MgS [R3m] / SG4 (remark: without LO-TO splitting) / maximum zone-center phonon frequency (no LO-TO splitting): 371 1/cm; vs lab value: MgS (Fm-3m): highest zone-centre phonon = 240 cm⁻¹ (infrared spectroscopy)
Ba4SrAu2S7O [Cm], +3% (100) biaxial strain, out-of-plane dimension fixed / r2SCAN / lowest zone-center optical phonon frequency (negative if imaginary): 38.54 1/cm
Co4ZrTaSi4 [Cmmm], +1.6% biaxial strain in the (001) plane, other dimensions held / PBEsol / N(E) within ~0.2 eV of EF: 0.486 states/eV per atom / E(ε) − E(0): 10.36 meV per atom / mean biaxial stress (tension positive): 7.817 GPa
MoTaNbAl9 [Fmm2] / MACE-MPA-0 (machine-learned potential) (remark: without LO-TO splitting) / maximum zone-center phonon frequency (no LO-TO splitting): 370 1/cm
Zr3S5Te [P3m1], ε_[11-20] = +1.5%, uniaxial / rVV10 / lowest zone-center optical phonon frequency (negative if imaginary): 21.52 1/cm
CdGaBiTe [R3m] / HSE06 / calculated Eg: 0.00 eV
RbScTe2 [P-3m1] / PBEsol / lowest zone-center optical phonon frequency (negative if imaginary): 61.61 1/cm
AgMn2GaSe4 [I-42m] / PET-OMat-S+D3(BJ) (machine-learned potential) (remark: not the ground state; without LO-TO splitting) / maximum zone-center phonon frequency (no LO-TO splitting): 242 1/cm
Mn2Fe2N [P4/mmm] / MS-B86bl / cell volume per atom: 11.6 Å³/atom
MgSbO2F [P21/m], -2% uniaxial strain along [001] / HSE06 / calculated Eg: 4.36 eV
Nb3MoCo2 [Fmm2] / optB88-vdW / calculated Eg: 0.00 eV
BaSrPt2Ge6 [Amm2] / MS-PBEl / N(E) within ~0.2 eV of EF: 0.317 states/eV per atom
TiHfNiAu [P4mm], constrained to the TiTaNiAu lattice / r2SCAN / ab-plane ρ × λ: 11.06 10⁻¹⁶ Ω m² / product of resistivity and electron mean free path along the c direction: 16.93 10⁻¹⁶ Ω m²
AgCu2PTe4 [I-42m] / PBEsol / K0: 59 GPa
WIr2Ni [P4/mmm] / PBEsol / Debye temperature from elastic constants: 389.8 K
zirconium monosulfide [P4/nmm] / HSE06 / cell volume per atom: 17.7 Å³/atom; vs lab value: volume = 19.88 Å³/atom (diffraction)
PbCd2ZnSe4 [Pm], under biaxial strain of -2.4% in the (001) plane / HSE06 / longest Zn–X distance (X = first-shell neighbor): 2.555 angstrom / strain component in the direction normal to (001): 1.564 %
VMoN [P31m], constrained to the TiMoN lattice / r2SCAN / N(E) within ~0.2 eV of EF: 0.798 states/eV per atom
BeHg3S4 [P-43m] / HSE12 / calculated Eg: 1.70 eV
W4S5Se3 [P3m1], under 0.5 GPa / GFN1-xTB (tight binding) (remark: doubtful: it relaxed to a cell whose proportions differ from the given one's by over 8%) / calculated minimum direct band gap: 0.879 eV
LaCuSi2 [R-3m] / PBEsol+SOC / N(E) within ~0.2 eV of EF: 0.302 states/eV per atom / Fermi velocity averaged over the Fermi surface: 4.939 10⁵ m/s
Al4Sb3As [R-3m] / vdW-DF3-opt2 / cell volume per atom: 22.3 Å³/atom
LiCu2Si [Fm-3m] / LDA / cell volume per atom: 11.0 Å³/atom; vs lab value: volume = 12.04 Å³/atom (diffraction)
TaTi3Si4 [Pm] / r2SCAN+SOC / N(E) within ~0.2 eV of EF: 0.468 states/eV per atom
HfRhNiCu [Pmmm], under biaxial strain of +1.6% in the (001) plane / PET-OMat-S (machine-learned potential) / lowest zone-center optical phonon frequency (negative if imaginary): 130.4 1/cm
Cu4Sn [I4/m] / HSE06 / lowest zone-center optical phonon frequency (negative if imaginary): 91.97 1/cm
Pb2Sn2Se2TeS [Cm], ε_[010] = +1.6%, uniaxial / PET-OMAD-S (machine-learned potential) / E(ε) − E(0): 0.937 meV per atom / σ_uniaxial (tensile > 0): 0.664 GPa
SbPSSe2 [Cm] / r2SCAN+D3(BJ) (remark: doubtful) / CBM effective mass: 0.26 m0
Ta2Ti4C3 [P3m1] / SevenNet-0 (machine-learned potential) / cell volume per atom: 13.4 Å³/atom
Mn5Fe [P-62m], [11-20]–[1-100] shear strain: +2.25% / r2SCAN / mean nearest-neighbor separation: 2.420 angstrom / min. Fe–1NN distance: 2.416 angstrom / longest Fe–X distance (X = first-shell neighbor): 2.481 angstrom
Ga3AlN4 [I-42m], +2.4% (001) biaxial strain, out-of-plane dimension fixed / DD-RSH-CAM / calculated Eg: 3.59 eV; vs lab value: Al0.25Ga0.75N (alloy): optical gap = 4.2 eV (film, nanostructure, 10 K, approximate absorption edge, waveguide layer in GaN quantum dot heterostructure, photoluminescence excitation)
Ca2ZrFeO6 [Fm-3m] / r2SCAN (remark: without LO-TO splitting) / maximum zone-center phonon frequency (no LO-TO splitting): 851 1/cm